Computed values

Crystal, Space group, Case, observed, Method, Remark, Result
MoReTe4, P-6m2, -, -, DFT (LDA), -, DOS at the Fermi level 0.629 states/eV per atom; highest spin moment of any atom 0.000 μ_B
ordered TiSe1.5Te0.5, P3m1, -, -, DFT (LDA), -, DOS at the Fermi level 0.489 states/eV per atom
Rb2VPAs, Immm, at 4.5 GPa, -, DFT-PBE, -, DOS at the Fermi level 0.384 states/eV per atom; spin polarisation near the Fermi level 33.37 %; highest spin moment of any atom 1.655 μ_B
ReSSe, P-3m1, -, -, DFT-PBE, -, DOS at the Fermi level 0.620 states/eV per atom
FePd3B4, Pm, -, -, DFT-PBEsol, -, DOS at the Fermi level 0.402 states/eV per atom; spin polarisation near the Fermi level -14.27 %; highest spin moment of any atom 1.036 μ_B
ZrMn, Cmmm, keeping the NbMn lattice, -, rSCAN, -, DOS at the Fermi level 1.256 states/eV per atom; mean magnitude of the group velocity on the Fermi surface 4.161 10⁵ m/s; spin polarisation near the Fermi level -25.57 %; highest spin moment of any atom 2.614 μ_B
Pd2HgAg, C2/m, -2% (010) biaxial strain, -, DFT-PBE, -, DOS at the Fermi level 0.468 states/eV per atom; E_strain 6.768 meV atom⁻¹; average in-plane stress (tensile positive) -2.803 GPa
Sn2CGe, R3m, -, -, DFT-PBE, -, DOS at the Fermi level 0.172 states/eV per atom
NbZrCN, P4/mmm, -1% uniaxial strain along [100], -, DFT (LDA), -, DOS at the Fermi level 0.346 states/eV per atom; mean magnitude of the group velocity on the Fermi surface 7.965 10⁵ m/s; E_strain 1.598 meV atom⁻¹; uniaxial stress σ (positive in tension) -4.497 GPa
Ti2S3O, Amm2, -, -, DFT-PBEsol, -, DOS at the Fermi level 0.071 states/eV per atom
PtPdCo2Si4, Pm, -, -, optB86b-vdW, -, DOS at the Fermi level 0.238 states/eV per atom
MgNi2In, Fm-3m, keeping the MgAg2In lattice, -, DFT-PBE, -, DOS at the Fermi level 0.805 states/eV per atom; mean magnitude of the group velocity on the Fermi surface 4.911 10⁵ m/s
Sn2Si3Ge4C, P3m1, -, -, DFT (r2SCAN), "doubtful: the k-mesh, or the interpolation on it, may be too coarse", DOS at the Fermi level 0.194 states/eV per atom
PbIn9, C2, -, -, PBE+D3, -, DOS at the Fermi level 0.431 states/eV per atom
PbSn9, C2, at 2 GPa, -, DFT (r2SCAN), -, DOS at the Fermi level 0.375 states/eV per atom
C15 TiCo2, Fd-3m, -, -, WC, -, DOS at the Fermi level 1.434 states/eV per atom
cubic NbN, -, at 9 GPa, -, WC, -, DOS at the Fermi level 0.449 states/eV per atom; mean magnitude of the group velocity on the Fermi surface 8.808 10⁵ m/s
Sn2PI, Pmc21, -1.5% (100) biaxial strain, -, rev-vdW-DF2, -, DOS at the Fermi level 0.234 states/eV per atom; E_strain 1.405 meV atom⁻¹; average in-plane stress (tensile positive) -0.492 GPa
RuNi2, Fm-3m, -, -, DFT-PBE, -, DOS at the Fermi level 1.445 states/eV per atom; spin polarisation near the Fermi level -19.98 %; highest spin moment of any atom 1.497 μ_B
HgPb2Sn, Cm, at 1.5 GPa, -, DFT-PBEsol, -, DOS at the Fermi level 0.487 states/eV per atom; mean magnitude of the group velocity on the Fermi surface 10.58 10⁵ m/s
Cu2BiBr, P-6m2, -, -, DFT (LDA), -, DOS at the Fermi level 0.285 states/eV per atom; mean magnitude of the group velocity on the Fermi surface 6.120 10⁵ m/s
PtNiGeSi, P21, -, -, DFT-PBE, -, DOS at the Fermi level 0.386 states/eV per atom
fcc Pd, -, -, "shear modulus = 48.3 GPa, Young's modulus = 121 GPa (fcc, 293 K, dynamic), C11 = 227.1 GPa (cubic, single crystal), C12 = 173.5 GPa (single crystal)", optB86b-vdW, -, DOS at the Fermi level 2.503 states/eV per atom; mean magnitude of the group velocity on the Fermi surface 2.569 10⁵ m/s; GH 46.59 GPa; E_VRH 129.2 GPa; elastic stiffness coefficient c11 223.8 GPa; elastic stiffness coefficient c12 172.2 GPa
ordered Sn0.375Ge0.625, P-43m, keeping the Sn3Si5 lattice, -, DFT-PBE, -, DOS at the Fermi level 0.029 states/eV per atom
WSi2, P6/mmm, -, -, DFT-PBE, -, DOS at the Fermi level 0.411 states/eV per atom; mean magnitude of the group velocity on the Fermi surface 8.048 10⁵ m/s; relative energy E_rel (reference: P6422 structure) 604.1 meV atom⁻¹
β-MnO2, -, +2.4% (001) biaxial strain, "unstrained MnO2 (rutile, P42/mnm): ordered moment = 2.34 μB (for Mn, neutron scattering)", PW91, -, DOS at the Fermi level 0.265 states/eV per atom; highest spin moment of any atom 2.378 μ_B
Mn2FeCo, P4/mmm, -, -, DFT-PBE, -, DOS at the Fermi level 0.815 states/eV per atom; mean magnitude of the group velocity on the Fermi surface 2.585 10⁵ m/s; spin polarisation near the Fermi level 76.20 %; highest spin moment of any atom 2.369 μ_B
ordered InP0.5Sb0.5, R3m, -, -, DFT (r2SCAN), -, DOS at the Fermi level 0.017 states/eV per atom
AsGa2AlP4, P-4m2, -, -, LAK, -, DOS at the Fermi level 0.070 states/eV per atom
FeTi2S2Se2, C2/m, -, -, revPBE, -, DOS at the Fermi level 0.522 states/eV per atom
CoB, Cmcm, -, -, r2SCAN+rVV10, -, DOS at the Fermi level 0.325 states/eV per atom; mean magnitude of the group velocity on the Fermi surface 3.275 10⁵ m/s
Ni6PSn2, P-62m, -, -, DFT (LDA), -, DOS at the Fermi level 0.236 states/eV per atom